Computed values

PBEsol gives Zn_Li in LiC6 (#65) (sublattice concentration 1/4) a density of states within about 0.4 eV of the Fermi level of 0.179 states/eV per atom. PBEsol gives the (11-20) face of Ru2Ni (#164) (slab thickness = 6.6 Å) a mean distance to the nearest neighbour of 2.475 Å, a distance between the film's outermost nuclei of 5.028 Å and a shortest distance between two atoms of 2.382 Å. PBE0@PBE predicts that a two-dimensional (2D) nanosheet of AlCl3 (#12) (1L) has an electron affinity of 1.42 eV. PET-OMat-S (machine-learned potential) predicts that the (100) surface of Bi2Pd (I4/mmm) (8.4 Å film) has a surface energy of 0.45 J/m². LDA gives the (001) surface of Co3Se4 (C2/m) (10.6 Å film) a net magnetic moment of 0.00 μB per atom. PBEsol gives Ti4Ru5Ni (#123) a lattice constant a of 3.053 Å and a lattice constant c of 14.74 Å. PBE predicts that the (100) face of HfTiGeSi3 (#5) (slab thickness = 8.6 Å) has a density of states within about 0.2 eV of the Fermi level of 0.465 states/eV per atom. r2SCAN gives PdAl2 (#225) a volume of 17.1 Å³ per atom. SevenNet-0 (machine-learned potential) predicts that Mg_Cd⁰ in Mg2CdZnO4 (#166) (32 atoms per supercell, pure elements as reference) has a formation energy of -3.21 eV. vdW-DF-cx gives the (110) face of SnSi2 (#139) (slab thickness = 4.7 Å) (remark: doubtful: the k-mesh, or the interpolation on it, may be too coarse) a density of states within about 0.2 eV of the Fermi level of 0.525 states/eV per atom. PBE gives the (101) face of tetragonal ZrOS (slab thickness = 9.3 Å) an ionization potential of 5.40 eV. optB88-vdW predicts that Nb_Ta⁰ in TaNb2N3 (#187) (calculated in a cell of 24 atoms) has a density of states within about 0.4 eV of the Fermi level of 0.111 states/eV per atom. PBE predicts that the (0001) face of Li5Sn2 (#166) (slab thickness = 6.6 Å) has a surface energy of 0.67 J/m². SCAN gives Zn substituting for Ga in Al2InGaO6 (R3) (1 in 4) (remark: doubtful: it includes the strain energy of another functional's geometry) a substitution energy of 3.01 eV. PBE+D3(BJ) predicts that a two-dimensional (2D) nanosheet of BiSbTe3 (#12) (1L) has a hole mass (harmonic mean over directions) of 0.260 m_e. r2SCAN gives the (11-20) surface of In2AlSb3 (P3m1) (9.1 Å film) a mean distance to the nearest neighbour of 2.744 Å, a distance between the film's outermost nuclei of 7.647 Å and a shortest distance between two atoms of 2.655 Å. HSE06 predicts that Ge_P (site 1 of 2) in Ga3PAs2 (#156) (sublattice concentration 1/6) (remark: doubtful) has a net spin moment of the cell of 0.004 μB and a largest spin moment on one atom of 0.001 μB. PBEsol gives SrCa5SnGeO2 (Amm2) a volume of 21.8 Å³ per atom. HSE06@PBE gives Mo_W⁰ in WMo3S7Se (#156) (calculated in a cell of 48 atoms) (remark: doubtful: the step to a band edge, which was taken from another method's bands, may not hold here) a calculated widest gap near the Fermi level of 1.118 eV and a calculated gap between filled and empty levels of 1.118 eV. LDA predicts that the (11-20) face of Hg4ZnS5 (#160) (slab thickness = 4.2 Å) has a calculated band gap of 1.43 eV. PBE predicts that hexagonal CdS (remark: doubtful) has a mean electronic relative permittivity of 6.122 and a long-wavelength refractive index (mean over directions) of 2.474. In experiments on CdS (P63mc), the electronic permittivity is 5.26 and the refractive index is 2.5 (greenockite). PBEsol gives the (100) face of PdNiSi2 (#4) (slab thickness = 13.5 Å) a surface energy of 1.08 J/m². PBEsol gives TaWMo2N4 (#156) a density of states within about 0.4 eV of the Fermi level of 0.675 states/eV per atom. LAK gives the (110) surface of zinc-blende GaP (F-43m) (7.8 Å film) an ionization potential of 5.79 eV. Experiment gives it an ionisation energy of 5.95 eV ((110) face). PET-OMAD-S (machine-learned potential) predicts that TiTaGe2Si2 (C2) has a formation energy of -0.51 eV per atom. PBEsol predicts that SiSn (Pm) has a formation energy of 0.19 eV per atom. r2SCAN predicts that a neutral Sn vacancy (6-fold site) in spinel Sn3N4 (Fd-3m) (28-atom cell) has a net spin moment of the cell of 4 μB. PW91 predicts that Ti_V in VMo3N4 (#164) (sublattice concentration 1/4) (remark: doubtful: it includes the strain energy of another functional's geometry) has a substitution energy of -1.04 eV. PBEsol gives NaLiNb2O6 (#146) a static dielectric constant of 40.4. PBE+D3(BJ) predicts that a two-dimensional (2D) nanosheet of LiGaCl4 (#12) (2-layer slab) has an electron affinity of 4.54 eV. SevenNet-0+D3(BJ) (machine-learned potential) gives Ca12Si3GeO4 (#25) a formation energy of -1.62 eV per atom. PBEsol gives the (100) face of TaNb3N4 (#44) (slab thickness = 5.9 Å) a mean distance to the nearest neighbour of 2.062 Å, a distance between the film's outermost nuclei of 4.367 Å and a shortest distance between two atoms of 1.988 Å.